Calculated properties

HSE03 predicts that cinnabar-type HgTe (-3.6% uniaxial strain along [0001], other dimensions held) has a calculated smallest direct gap of 1.023 eV and a median energy of the optical transitions of 3.083 eV. In experiments on unstrained HgTe (F-43m), the band gap is 0 eV (a semimetal, at an unstated temperature).

GGA-PBEsol predicts that ZnSn₂BeTe₄ [C2/m, No. 12] (-3% biaxial strain in the (001) plane) has a lattice constant a of 14.41 Å, a lattice constant b of 3.977 Å, a lattice constant c of 6.969 Å, a density of 6.938 g/cm³, a mean distance to the nearest neighbour of 2.795 Å and a shortest distance from Be to its first shell of neighbours of 2.679 Å.

r²SCAN gives Pd₅MoTe [P4/mmm, No. 123] a formation energy of -0.1 eV per atom.

GGA-PBEsol predicts that Hf₄SiC₃ [P6₃/mmc, No. 194] (remark: doubtful) has a density of states within about 0.4 eV of the Fermi level of 0.199 states/eV per atom.

r²SCAN predicts that BiFeCu [P4/nmm, No. 129] (-0.8% uniaxial strain along [001]) has a volume of 17 Å³ per atom.

HSE06+D3 gives C30H12O4 [P-1] (remark: doubtful) a hole mass (harmonic mean over directions) of 2.191 m_e.

GGA-PBEsol predicts that Sn₃Fe₁₃ [Pm3̄m, No. 221] has a magnetic moment of 1.8 μB per atom.

PET-OMat-S (machine-learned potential) gives VMoNi8 [P4/m] (-1.6% uniaxial strain along [100]) an energy relative to the unstrained cell of 1.521 meV/atom and a uniaxial stress, positive in tension of -2.607 GPa.

r²SCAN+rVV10 gives NbHfS₂Te₂ [P3m1, No. 156] a volume of 25 Å³ per atom.

LDA gives Ir₂EuSb₂ [I4/mmm, No. 139] a density of states within about 0.2 eV of the Fermi level of 0.649 states/eV per atom, a spin polarisation near the Fermi level of 25.32 % and a largest spin moment on one atom of 6.743 μB.

MACE-MPA-0 (machine-learned potential) gives Mg2Ni2Al [Immm] (+6.75% shear strain between [001] and [100]) an energy relative to the unstrained cell of 9.584 meV/atom and a shear stress of 2.903 GPa.

HSE06+D3(BJ) gives C₄H₆N₄O₃S₂ [P1̄, No. 2] (at 4 GPa) (remark: doubtful: the cell isn't fully relaxed) an electron effective mass of 2.18 electron masses.

GGA-PBEsol predicts that Ga₂ZnAu [Cmcm, No. 63] has a volume of 17 Å³ per atom.

rVV10 predicts that CoC₄N₂H₄Cl₂ [Cmmm, No. 65] has a largest spin moment on one atom of 0.881 μB.

r²SCAN gives PdPt3Si4 [Cm] a formation energy of -0.7 eV per atom.

HSE predicts that Cs2CuBrCl6 [I4/mmm] (+1.5% shear strain between [001] and [100]) has an electron effective mass of 0.63 electron masses.